r²SCAN+SOC run on orthorhombic indium phosphide (InP5) (Pmc21), electrons (remark: The undoped crystal's own electrons and holes change the coefficient by 10 μV/K or more up to 10¹⁸ per cm³ at 600 K and up to 10¹⁹ at 900 K, and the second set's often at heavier doping and lower temperature too. Those values hang on the gap, and on giving electrons and holes the same relaxation time. r2SCAN usually makes a gap too narrow. HSE06 gives these bands a gap of 0.90 eV) finished: maximum S²σ/τ at 300 K for abs(S) ≥ 100 μV/K = 5.5 ×10¹⁰ W/(m K² s)
r2SCAN run on X1-La2SiO5 finished: 1D u_rms(La) at 298 K = 0.075 Å, 1D u_rms(Si) at 298 K = 0.069 Å, 1D u_rms(O) at 298 K = 0.093 Å
r²SCAN+U and HSE06 run on triclinic magnesium hafnium vanadium oxide (MgHfV2O6) (P1) (remark: signs depend on the cell's orientation) finished: piezoelectric constant e21 = 0.19 C/m2, piezoelectric constant e22 = -0.18 C/m2, piezoelectric constant e23 = 0.08 C/m2, piezoelectric constant e24 = 0.37 C/m2, piezoelectric constant e25 = -0.11 C/m2, piezoelectric constant e26 = 0.23 C/m2
r²SCAN+rVV10 and r²SCAN run on monoclinic Cu2SiTe3 (Cc) (remark: signs depend on the cell's orientation) finished: piezoelectric strain tensor component d11 = -0.3 pC/N, piezoelectric strain tensor component d12 = 0.8 pC/N, piezoelectric strain tensor component d13 = -0.4 pC/N, piezoelectric strain tensor component d15 = -1.2 pC/N, piezoelectric strain tensor component d24 = -0.5 pC/N, piezoelectric strain tensor component d26 = 2.4 pC/N
r²SCAN+U run on monoclinic FePO4 (P21/c) finished: phonon free energy F_ph(50 K) = 91 meV per atom, phonon free energy F_ph(100 K) = 89 meV per atom, phonon free energy F_ph(200 K) = 81 meV per atom, phonon free energy F_ph(298 K) = 67 meV per atom, phonon free energy F_ph(600 K) = -7 meV per atom, phonon free energy F_ph(1000 K) = -157 meV per atom
r2SCAN run on Li2BeSiO4 (Pc) finished: highest polar LO phonon frequency = 1068 cm⁻¹
r2SCAN run on Li2ZnW2O8 (P-1), at 600 K finished: cubic anharmonicity of the forces at classical thermal amplitudes as a percentage of the harmonic term = 21, percent of heat-carrying phonon scattering due to four-phonon processes = 20, percentage of κ_lat carried by phonon coherences = 34
r2SCAN run on orthorhombic Y-Co-Al compound YCoAl2 (Cmcm) finished: linear strain along a (%) per 1% increase in volume = 0.21, per cent change in b-axis length for a unit-cell volume change of 1 per cent = 0.54, percent c-axis strain at 1% volumetric strain = 0.25
r2SCAN run on chopinite Mg3(PO4)2 (P21/c), at 300 K finished: median phonon mean free path for heat conduction = 32 nm, median group velocity of heat-carrying phonons = 4.0 km/s, κ-weighted median phonon relaxation time = 7.8 ps
r2SCAN run on monoclinic Ca4LuO(BO3)3 (Cm) finished: frequency of the most intense IR-active phonon = 1261 cm⁻¹, IR intensity of the most intense mode = 3146 km/mol, combined IR intensity of all vibrational modes = 13219 km/mol, highest polar LO phonon frequency = 1370 cm⁻¹
r²SCAN+SOC run on tetragonal iridium tantalum oxide (IrTaO4) (I41md), holes (remark: The undoped crystal's own electrons and holes change the coefficient by 10 μV/K or more up to 10¹⁸ per cm³ at 900 K, and the second set's often at heavier doping and lower temperature too. Those values hang on the gap, and on giving electrons and holes the same relaxation time. r2SCAN usually makes a gap too narrow. HSE06 gives these bands a gap of 2.34 eV) finished: maximum S²σ/τ at 300 K = 9.8 ×10¹⁰ W/(m K² s), maximum S²σ/τ at 600 K = 22 ×10¹⁰ W/(m K² s), maximum S²σ/τ at 900 K = 28 ×10¹⁰ W/(m K² s)
r²SCAN+U run on tetragonal BaCrSi4O10 (P4/ncc) (remark: without LO-TO splitting) finished: ω_max(Γ) = 1281 cm⁻¹
r2SCAN run on CaLaPt2 (Amm2) finished: Drude plasma frequency = 4.0 eV, root-mean-square Fermi velocity = 0.55 ×10⁶ m/s, ħω_ln = 9.6 meV, α²F(ω)/ω-weighted RMS phonon energy = 12 meV, electron-phonon coupling constant λ times mean square phonon energy = 37 meV², median phonon energy weighted by α²F(ω)/ω = 9.7 meV
r²SCAN+SOC run on cubic barium palladium silicide (BaPdSi) (P213) (remark: The undoped crystal's own electrons and holes change the coefficient by 10 μV/K or more up to 10²¹ per cm³ at 300 K, up to 10²¹ at 600 K and up to 10²¹ at 900 K, and the second set's often at heavier doping and lower temperature too. Those values hang on the overlap, and on giving electrons and holes the same relaxation time. HSE06 gives these bands no gap) finished: S_undoped(300 K) with DOS scattering = -6 μV/K, S_undoped(600 K) with DOS scattering = -12 μV/K, S_undoped(900 K) with DOS scattering = -16 μV/K
r²SCAN+SOC run on zavaritskite (BiOF) (P4/nmm), electrons finished: maximum S²σ/τ at 900 K for abs(S) ≥ 100 μV/K = 17 ×10¹⁰ W/(m K² s)
r²SCAN and r²SCAN+rVV10 run on rhombohedral bismuth telluride (Bi2Te3) (R3m) finished: high-frequency dielectric constant ε_∞ = 19.1, ionic dielectric constant ε_ion = 21.5, optical index n = 4.37, refractive index anisotropy (Δn) = 0.679, sub-bandgap reflectance = 0.393, electronic polarizability volume = 36.3 Å³ per formula unit [experiment: Bi2Te3 (R-3m): electronic permittivity 50 (single crystal, along c, infrared optics), refractive index 9.2]
r2SCAN run on double perovskite Sr2DyNbO6 finished: averaged Sr self-IFC = 107 N/m, averaged Dy self-IFC = 261 N/m, averaged Nb self-IFC = 433 N/m, averaged O self-IFC = 168 N/m
r²SCAN+rVV10 run on monoclinic barium sulfide (BaS2) (C2/c) finished: 1D u_rms(Ba) at 0 K = 0.042 Å, 1D u_rms(S) at 0 K = 0.059 Å
r2SCAN run on orthorhombic barium titanium oxide (BaTi2O5) (Pnma) finished: phonon cutoff frequency = 912 cm⁻¹, highest long-wavelength LO phonon frequency ω_LO = 912 cm⁻¹, mean vibrational frequency = 359 cm⁻¹, Debye temperature from the mean phonon frequency = 688 K, max. phononic bandgap width = 21 cm⁻¹, ZPE = 66.7 meV per atom
HSE06 run on rhombohedral thallium holmium sulfide (TlHoS2) (R-3m), holes finished: Seebeck coefficient (1e+18 cm⁻³ doping, 900 K) = 516 μV/K, Seebeck coefficient (1e+19 cm⁻³ doping, 900 K) = 320 μV/K, Seebeck coefficient (1e+20 cm⁻³ doping, 900 K) = 144 μV/K
r²SCAN+rVV10 run on InSe (C2/m), at 600 K finished: frequency below which phonons contribute 50% of κ_L in 100 nm grains = 39 cm⁻¹, frequency below which phonons contribute 90% of κ_L in 100 nm grains = 87 cm⁻¹
r2SCAN run on CaCu3Ga2Sb2O12 (Pn-3) finished: calculated lowest direct bandgap = 2.10 eV, calculated band gap with SOC = 1.81 eV
r²SCAN+U run on tetragonal bismuth iron oxide (BiFeO4) (I41/a) (remark: has imaginary modes; may be too low, without LO-TO splitting) finished: phonon cutoff frequency = 674 cm⁻¹
HSE06+SOC run on tetragonal Sc2SiO5 (I41/amd), electrons finished: Seebeck coefficient (1e+18 cm⁻³ doping, 900 K) = -602 μV/K, Seebeck coefficient (1e+19 cm⁻³ doping, 900 K) = -405 μV/K, Seebeck coefficient (1e+20 cm⁻³ doping, 900 K) = -214 μV/K, Seebeck coefficient (1e+21 cm⁻³ doping, 900 K) = -70 μV/K